DFT results

Calculations on a (100)-oriented ScZr2Au6 surface (space group C2/m) (thickness t = 6.5 Å) with r2SCAN+SOC yield a density of states N(E) averaged over approximately EF ± 0.2 eV of 0.637 states/eV per atom.
With DFT-HSE06, we obtain for a (11-20)-oriented Pb2CdSnSe4 surface (space group R3m) (thickness t = 6.3 Å) a calculated E_gap of 0.6 eV.
Calculations on a (010) film of AgCo2NiF8 (about 10 Å thick (on the ordered crystal's own axes), with Br for the outermost F) with DFT-r2SCAN yield a WF of 6.2 eV.
With DFT-PBEsol, we obtain for a (001)-oriented La5PSe4 surface (space group I4/mmm) (thickness t = 15.0 Å) an E_surf of 0.6 J/m2.
Calculations on Ca2Ti2SnO8 (space group C2/m) with DFT-HSE06 yield a calculated E_gap of 4.7 eV.
With DFT-r2SCAN, we obtain for a bismuth dopant on a strontium site in strontium metasilicate (SrSiO3) (space group Pm-3m) (1 in every 8 substituted) (remark: doubtful) a total magnetic moment per cell of 0.406 μB and a maximum atom-resolved spin moment of 0.033 μB.
Calculations on a neutral Mg-on-In antisite in Mg9In2Al (space group P4/mmm) (48-atom cell, from the pure elements) with MACE-MPA-0 (machine-learned potential) yield an E_form of 0.4 eV.
With DFT-HSE06, we obtain for Ga5Al3N6As2 (space group P3m1) a density of states N(E) averaged over approximately EF ± 0.4 eV of 0.073 states/eV per atom.
Calculations on Sc3PtZn3Si2 (space group P31m) with optB88-vdW yield a density of states N(E) averaged over approximately EF ± 0.4 eV of 0.417 states/eV per atom.
With DFT-r2SCAN, we obtain for a fluorine dopant on an oxygen site (next to 2 Y) in barium yttrium oxide (BaY2O4) (space group Cmcm) (1 in every 16 substituted) a substitution energy E_sub of 0.3 eV.
With DFT (LDA), we obtain for a (001)-oriented Ti5O2 surface (space group C2/c) (thickness t = 5.4 Å) (remark: doubtful: it includes the strain energy of another functional's geometry) an E_surf of 2.2 J/m2.
Calculations on a (110)-oriented La8Ag2Al surface (space group C2/m) (thickness t = 9.8 Å) with DFT-PBEsol yield a WF of 2.8 eV.
With DFT-HSE06, we obtain for a (110)-oriented FeBiO4 surface (space group I41md) (thickness t = 7.3 Å) a density of states N(E) averaged over approximately EF ± 0.2 eV of 0.135 states/eV per atom, a spin polarization near EF of 99.98 % and a maximum atom-resolved spin moment of 3.174 μB.
Calculations on Pd9Sn2Bi (space group P4/mmm) with DFT-r2SCAN yield an a-axis lattice constant of 4.039 angstrom and a unit-cell parameter c of 12.07 angstrom.
As measured, LaAlO3 (R-3c) has a volume of 10.85 Å³/atom (diffraction). With DFT-PBEsol, we obtain for rhombohedral LaAlO3 (space group R-3c) a mean atomic volume of 11 Å3/atom.
Calculations on La5NS4 (space group R-3m) with DFT-PBEsol yield a C33 of 138.5 GPa, a C44 of 71.60 GPa, a Poisson's ratio νH in the Hill approximation of 0.294, a longitudinal wave velocity of the polycrystalline aggregate of 5.104 km s⁻¹, a polycrystalline shear wave velocity of 2.756 km s⁻¹ and a θD^el of 322.0 K.